Calculated properties

## 33R-SiC (R3m), -3% uniaxial strain along [11-20]
PET-OMat-S (machine-learned potential) results
cell volume per atom: 10.3 A^3/atom
expt.: unstrained SiC (P3m1): volume = 10.35 Å³/atom (diffraction)